Computed values

* Zn4S3Te [Cm]: PBEsol Voigt–Reuss–Hill shear modulus 29.99 GPa, Young's modulus E in the Hill approximation 78.42 GPa, Hill-averaged Poisson ratio 0.307, polycrystalline longitudinal sound velocity 4.769 km/s, polycrystalline transverse sound velocity 2.515 km/s, elastic Debye temperature θ_D 302.3 K
* tetragonal SnZr₂ [I4/mcm]: HSE06 density of states within about 0.2 eV of the Fermi energy 0.374 states/eV per atom, Voigt–Reuss–Hill shear modulus 73.46 GPa, Young's modulus E in the Hill approximation 181.2 GPa, C11 189.4 GPa, C12 72.59 GPa, C13 67.36 GPa
* tetragonal GaHg₂AgSe₄ [I4̄2m]: TPSSh V/N 28 Å³ per atom
* Hf5Te [C2/m]: HSE06 formation energy from the elements -0.2 eV atom⁻¹
* K2NiF4-type PbBa₂O₄: PBEsol (remark: doubtful: two programs disagree under PBEsol) extraordinary minus ordinary refractive index 0.032
* tetragonal Ni₂FeMgC [P4/mmm], uniaxially strained by -1.5% along [100], zero transverse strain: PBEsol+SOC density of states within about 0.2 eV of the Fermi energy 0.477 states/eV per atom, largest on-site spin moment 0.345 Bohr magnetons, maximum on-site orbital magnetic moment (absolute value) 0.033 Bohr magnetons
* trigonal BaSi2 [P-3m1]: MGGAC density of states within about 0.2 eV of the Fermi energy 0.233 states/eV per atom, average Fermi velocity 5.846 10⁵ m/s
* hexagonal ZrLiNO [P6̄m2]: HSE06 computed E_g^dir 2.728 eV
* cubic perovskite FeBaO₃, under biaxial strain of +1.2% in the (111) plane: PBEsol V/N 12 Å³ per atom [experimental value: unstrained FeBaO3 (R3m): volume 13.08 Å³/atom (293 K, diffraction)]
* orthorhombic CuAuBa₂ [Amm2]: PBEsol intrinsic resistivity at 300 K 33 μΩ-cm
* tetragonal Ga₂FeTe₄ [P4̄2m], uniaxially strained by -2.4% along [001]: HSE06 (remark: not the ground state) net spin moment 0.6 μB per atom
* cubic RhNbGe [F4̄3m]: PBEsol V/N 17 Å³ per atom
* rhombohedral Zn₃Sc₂Ge [R3̄m]: OFR2 V/N 16 Å³ per atom
* tetragonal Al₃YN₄ [I4̄2m]: r2SCAN+rVV10 V/N 12 Å³ per atom
* W5MoAl2 [P-4m2]: optB88-vdW computed band-gap energy 0.0 eV
* monoclinic In₂Al₂PAsSb₂ [Cm], uniaxially strained by -1.5% along [100]: HISS computed E_g^dir 0.829 eV, total energy per atom referenced to zero strain 2.157 meV atom⁻¹, applied uniaxial stress (σ > 0 for tension) -1.671 GPa